Computed values

Task: estimate the HSE06 hybrid DFT result for K2GeH6 in P-3m1.
Answer: calculated bandgap energy 1.60 eV

Task: estimate the TPSS result for Sr3AsSb in Pmmn.
Answer: calculated minimum direct band gap 0.969 eV

Q: What does SCAN+rVV10 give for ZnCuTeF in P4/nmm?
A: The E_form is -0.81 eV per atom.

Q: What does SevenNet-0 (machine-learned potential) give for Ga3AlPN3 in Pm?
A: The atomic volume is 13.5 Å³ per atom.

Task: estimate the r²SCAN+D3(BJ) result for ZrSe2I2 in C2/m (biaxially strained by +1% in the (001) plane).
Answer: elastic strain energy 1.388 meV atom⁻¹ and mean in-plane stress σ∥ (positive = tensile) 0.672 GPa

Q: What does r2SCAN meta-GGA give for BaLaRh2Ge2 in P4mm?
A: The phonon contribution to the basal-plane electrical resistivity at 300 K is 61.73 μΩ-cm, the phonon-limited resistivity along the c axis at 300 K is 152.3 μΩ-cm, the total EPC strength λ is 0.348 and the 300 K electron mean free path is 4.697 nm.

Task: estimate the r2SCAN meta-GGA result for half-Heusler TiIrSb (-2.4% [110] uniaxial strain).
Answer: density ρ 10.47 g cm⁻³, mean nearest-neighbour distance 2.632 Å, shortest Ti–neighbor distance in the first coordination shell 2.626 Å, longest Ti bond length in the first coordination shell 2.677 Å and mean lateral strain ε_lat 0.794 %

Measurements on Ni3Sn (P63/mmc) find a formation enthalpy of -93.8 kJ/mol.
Q: What does HSE06 hybrid DFT give for Ni3Sn in I4/mmm (remark: doubtful: it includes the strain energy of another functional's geometry)?
A: The E_form is -0.16 eV per atom.

Task: estimate the TM result for Y3Ir2CuAl3 in P-62m (on the lattice of Y3Ni2CuAl3).
Answer: D(E) averaged from about 0.2 eV below to about 0.2 eV above EF 0.526 states/eV per atom

Task: estimate the DFT-LDA result for YAgSn2S4 in P2/m (remark: doubtful: the gap is so narrow that the bands may be inverted).
Answer: hole effective mass mh* harmonically averaged over directions 0.230 m_e

Q: What does HSE06 hybrid DFT give for NiCu2Sn4 in C2/m (-1% [001] uniaxial strain)?
A: The calculated bandgap energy is 0.00 eV.

Task: estimate the vdW-DF3-opt1 result for SrPtAl in P-62m.
Answer: E_form -0.82 eV per atom

Task: estimate the DFT (PBEsol) result for 2H delafossite YCuO2.
Answer: softest optical mode frequency at q = 0 (negative if unstable) 36.06 cm-1, mean high-frequency relative permittivity 5.031, direction-averaged n(0) 2.243 and birefringence (ne − no) -0.134

Q: What does DFT (PBEsol) give for In4NSbAs2 in Pmm2?
A: The E_form is 0.00 eV per atom.

Task: estimate the r2SCAN meta-GGA result for In2Ga4PSb5 in P3m1.
Answer: density ρ 5.417 g cm⁻³, mean nearest-neighbour distance 2.618 Å, lattice constant a 4.343 Å, lattice parameter c 21.55 Å and average distance from the Sb site to its 4 nearest neighbors 2.694 Å

Task: estimate the DFT-LDA result for LaLuY2O6 in Pm (remark: doubtful).
Answer: hole effective mass mh* harmonically averaged over directions 1.094 m_e